First-principles data

Experimentally, KI (Fm-3m) has an ionisation energy of 7.3 eV (photoemission threshold). With DFT (PBE), we obtain for the (001) surface of KI (Fm-3m) (14.0 Å film) an ionization potential of 5.73 eV.
Calculations on Sr₂TiSnO₆ (100) (I4/m) (8.5 Å thick film) with DFT (PBEsol) yield an ionization potential of 6.28 eV.
Calculations on MgZnO₂ (112̄0) (P3m1) (6.6 Å thick film) with DFT-LDA yield an ionization potential of 6.04 eV.
With r2SCAN meta-GGA, we obtain for the (010) surface of Ga3Al2P4As (Cm) (5.8 Å film) an ionization potential of 5.69 eV.
Calculations on an ultrathin sheet of MoSeS (C2/m) (2-layer stack) with PBE+D3(BJ) yield an ionization potential of 5.20 eV.
With DFT (PBEsol), we obtain for monoclinic Ga₂S₃ (010) (12.8 Å thick film) an ionization potential of 5.92 eV.
With HSE06 hybrid DFT, we obtain for an ultrathin sheet of TiGaCl₆ an ionization potential of 6.93 eV.
With DFT-LDA, we obtain for the (11-20) surface of In3NP2 (P3m1) (7.9 Å film) an ionization potential of 5.38 eV.
With DFT (PBE), we obtain for an ultrathin sheet of WMoO₆ (Pmn2₁) (2-layer stack) an ionization potential of 8.13 eV.
With HSE06@PBE, we obtain for an ultrathin sheet of NbOBrI (C2) (layer count 1) an ionization potential of 5.83 eV.
In experiments on SnS2 (2H polytype, hexagonal layered, P-3m1), the ionisation energy is 6.44 eV (single crystal, (001) face, 300 K, XPS valence band and secondary electron cut-off). With DFT (PBE), we obtain for SnS₂ (001) (Fd3̄m) (10.5 Å thick film) an ionization potential of 6.00 eV.
With vdW-DF-cx, we obtain for the (110) surface of SnGe (F-43m) (6.5 Å film, hydrogen-capped) an ionization potential of 4.68 eV.
With AM05, we obtain for SnGe₄Si (010) (Imm2) (6.2-Å-thick slab passivated with hydrogen) an ionization potential of 4.38 eV.
Calculations on the (110) surface plane of thorite (ThSiO₄) (12.6 Å thick film) with HSE06 hybrid DFT yield an ionization potential of 8.10 eV.
Measurements on TlI (Cmcm) find an ionisation energy of 5.6 eV (p-type). Calculations on CsCl-type TlI (110) (5.9 Å thick film) with DFT (PBEsol) yield an ionization potential of 5.41 eV.
Measurements on CuInSe2 (I-42d) find an ionisation energy of 5.65 eV (single crystal, (011) face, photoelectron spectroscopy). With DFT (PBE), we obtain for chalcopyrite CuInSe₂ (110) (6.2 Å thick film) an ionization potential of 5.15 eV.